First-principles data

## alpha-V2O5 in Pmmn
r²SCAN+U results
calculated Eg (direct): 2.57 eV
experiment: smallest direct gap 2.3 eV (powder, diffuse reflectance)

## Hg6B8O15 in P2/c, compare: mixture
DFT-LDA results
calculated Eg (LDA): 2.53 eV

## Be18Al2SiC11 in P3m1
r2SCAN meta-GGA results
mass per unit volume: 2.59 g/cc
signed distance to the hull of all other phases (positive above): 18 meV/atom
cohesion energy: 5.39 eV per atom

## BiBr3 in P6_3/m
r²SCAN+D4 results
E_f: -0.77 eV per atom
experiment: BiBr3 (P21/c): formation enthalpy -276 kJ/mol (at 298 K)

## SrMoTeO6 in P-42_1m
r2SCAN meta-GGA results
net spin moment: 0.00 μB per atom

## SrMnSiTe4 in I-4
the learned potential PET-OMATPES, at its own relaxed structure and not DFT's results
MLIP-relaxed volume: 33.90 Å3/atom
E_f (MLIP energies, MLIP-relaxed geometries): -0.802 eV per atom
ΔE_MLIP vs. competing phases (all phases MLIP-relaxed): 22 meV/atom

## CsLiTe in P4/nmm
r²SCANh results
E_f: -1.29 eV per atom

## LuAuAl in P-62m
r2SCAN meta-GGA results
bulk modulus B0: 111 GPa

## Sc4SnS3 in P-6m2
GGA-PBE results
mass per unit volume: 4.23 g/cc
signed distance to the hull of all other phases (positive above): -7 meV/atom
cohesion energy: 5.20 eV per atom
electronic density of states at the Fermi level N(EF): 0.48 per eV per atom

## anti-CdCl2-type Cs2O in R-3m
DD-r²SCANH with spin-orbit coupling results
calculated bandgap: 2.80 eV
experiment: band gap 2.0 eV (approximate)

## tetragonal SrTiO3 in I4/mcm
DD-r²SCANH with spin-orbit coupling results
DD-r2SCANH minimum direct gap minus fundamental gap: 0.00 eV

## TlI-type TlBr
r²SCAN+rVV10 results
atomic volume: 32.7 Å3/atom
experiment: TlBr (Pm-3m): volume 31.52 Å³/atom (diffraction)

## rock-salt YBi in Fm-3m
derived from the RPA on formation and cohesion (on PBEsol's orbitals) results
RPA formation energy of the compound per Bi atom: -2.16 eV

## KFe2OF5 in Immm
r²SCAN+U results
net spin moment: 0.00 μB per atom

## NiTi2N3 in P-3m1
r²SCAN+rVV10 results
calculated bandgap: 0.00 eV

## Si3O4Br2Cl2 in I4_1
r2SCAN meta-GGA results
E_f: -2.17 eV per atom

## BeCl2 in P-43n
r²SCAN0 results
net spin moment: 0.00 μB per atom

## FeNiSi in Pnma, spin-paired calculation
r2SCAN meta-GGA results
atomic volume: 10.5 Å3/atom

## NaCaScF6 in P-3
r2SCAN meta-GGA results
bulk modulus B0: 97 GPa

## CaHfO3 in R3c
r2SCAN meta-GGA results
net spin moment: 0.00 μB per atom

## LuWB4 in Cmmm
GGA-PBE results
net spin moment: 0.00 μB per atom

## U3SiB4 in Pmmm
r2SCAN meta-GGA results
remark: the magnetic order is undecided
maximum on-site magnetic moment: 1.35 μ_B
saturation magnetisation μ_0M_s: 0.00 T
magnitude of the spin polarization at the Fermi level: 0.0 %
energy of the lowest non-ferromagnetic order relative to the ferromagnetic state: -1 meV per magnetic atom

## Mn3N4 in Fd-3m
r2SCAN meta-GGA results
mass per unit volume: 5.33 g/cc
cohesion energy: 4.47 eV per atom
electronic density of states at the Fermi level N(EF): 0.296 per eV per atom

## TaTeSe in Cm
rev-vdW-DF2 results
net spin moment: 0.00 μB per atom